First-principles data

TiPt₇ (space group I4/mmm, #139) | EAM (force field) | G_Hill 54.50 GPa | VRH Young's modulus 152.4 GPa | C11 300.5 GPa | C12 224.2 GPa | C13 223.7 GPa | C33 297.3 GPa
Sr2RhPt3Si4 (space group P-4m2) | WC | computed bandgap 0.00 eV
infinite-layer LaNiO₂ | MACE-MPA-0 (machine-learned potential) | atomic volume 13.3 Å³/atom
Ag₈Al (space group C2/m, #12) | PET-OMat-S (machine-learned potential) (remark: without LO-TO splitting) | ω_max(Γ) 173 1/cm
Zr₄RuAu (space group P4/mmm, #123) | PET-OMat-S (machine-learned potential) | formation energy from the elements -0.42 eV atom⁻¹
Cs₃K₂AuAs₂ (space group R3̄m, #166) | PET-OMat-S (machine-learned potential) | lowest zone-center optical phonon frequency (negative if imaginary) 28.68 1/cm
CaLaCd (space group I4mm) | DFT-PBEsol | computed bandgap 0.00 eV
Ag₂MnSiS₄ (space group I4̄2m, #121), 120° spin spiral | DFT (LDA) | highest spin moment of any atom 4.257 μB | energy relative to the solution from a ferromagnetic initial guess -24.16 meV per Mn atom
Li₂SrGeSe₄ (space group I4̄2m, #121), under an applied pressure of 2 GPa | DFT-HSE06 | atomic volume 23.0 Å³/atom
Ir₅CoAl₄ (space group P4/mmm, #123) | DFT-r2SCAN (remark: doubtful: the cell isn't fully relaxed) | formation energy from the elements -0.82 eV atom⁻¹
La₅Ga₂Sn (space group I4/mcm, #140) | DFT-PBEsol (remark: without LO-TO splitting) | ω_max(Γ) 149 1/cm
K₃BBi₂ (space group C2/c, #15) | WC | computed bandgap 0.69 eV
C₆H₁₀Se₆ (space group C2, #5), under an applied pressure of 6 GPa | HSE06+D3(BJ) | computed bandgap 1.56 eV
Hf₃ZrO₈ (space group P4̄m2, #115), (001) biaxial strain, ε∥ = -3%, ε⊥ = 0 | SevenNet-l3i5 (machine-learned potential) | strain energy 36.99 meV per atom | average in-plane stress (σxx + σyy)/2 (tensile > 0) -17.83 GPa
TaRuFeIn (space group F4̄3m, #216) | DFT-PBEsol | atomic volume 14.8 Å³/atom
TiNb₃Se₈ (space group P3̄m1, #164) | r2SCAN+rVV10 | formation energy from the elements -1.02 eV atom⁻¹
CoP₂O₆ (space group P3̄1m, #162), keeping the CoAs₂O₆ lattice | WC | total magnetic moment per atom 0.33 μB per atom
TiGaCl₆ (space group R3̄, #148) | DFT-PBEsol | C33 75.89 GPa | C44 32.10 GPa | VRH Poisson's ratio 0.170 | vL (polycrystal) 4.463 km/s | vt (polycrystal) 2.813 km/s | θD^el 331.4 K
Zn₄S₂SeTe (space group Pm, #6), (001) biaxial strain, ε∥ = -2.4%, ε⊥ = 0 | DFT-HSE06 | CBM effective mass 0.20 m_0
Fe₄PtNi (space group Cmmm, #65), ε_biax = -1.6% in the (001) plane | DFT-PBEsol | a 3.495 Å | b 11.05 Å | unit-cell edge length c 3.659 Å | mass density 11.21 g cm⁻³ | mean nearest-neighbour distance 2.526 Å | shortest Ni nearest-neighbour distance 2.530 Å
Nb₃TiSi₂Sn₂ (space group P3̄m1, #164), P3̄m1 ordering, 5% unlike pairs | DFT-r2SCAN | mass density 6.742 g cm⁻³ | mean nearest-neighbour distance 2.597 Å | a 3.639 Å | unit-cell edge length c 26.63 Å
Nb₅Mo₄ (space group P3̄m1, #164) | DFT-r2SCAN | θD^el 364.3 K
MgZrNi₄ (space group F4̄3m, #216) | DFT-r2SCAN | VRH Poisson's ratio 0.299 | vL (polycrystal) 6.037 km/s | vt (polycrystal) 3.234 km/s | θD^el 455.9 K
MgAg₂MnO₄ (space group P2/m, #10), ε_biax = -2.25% in the (001) plane | DFT-HSE06 | a 5.106 Å | b 2.902 Å | unit-cell edge length c 6.430 Å | mass density 6.521 g cm⁻³ | mean nearest-neighbour distance 1.954 Å | shortest Ag nearest-neighbour distance 2.075 Å
Te (space group R3̄, #148), under an applied pressure of 2 GPa | DFT (LDA) | atomic volume 30.2 Å³/atom [experiment: Te (P3121) at ambient pressure: volume = 33.99 Å³/atom (diffraction)]
TaMo₃ (space group Fm3̄m, #225) | EAM (force field) | vL (polycrystal) 5.763 km/s | vt (polycrystal) 2.995 km/s | θD^el 395.2 K
Co₂Ni₃Al₃ (space group P4/mmm, #123) | SOGGA | computed bandgap 0.00 eV
C20H12N4NiS8 (space group P-1), at 1 GPa | r2SCAN+D3(BJ) | total magnetic moment per atom 0.02 μB per atom
Pb₂BiNbO₆ (space group R3, #146) | B1WC | computed Eg^dir 3.593 eV
Si9C7 (space group R3m), at 2 GPa | rev-vdW-DF2 (remark: doubtful) | N(E) within ~0.4 eV of EF 0.229 states/eV per atom
BaPdMnGa (space group R3m, #160) | DFT-PBEsol | bulk elastic modulus 51 GPa
Pb₂Zn₂STe₃ (space group C2/m, #12) | SOGGA (remark: doubtful: it includes the strain energy of another functional's geometry) | formation energy from the elements -0.21 eV atom⁻¹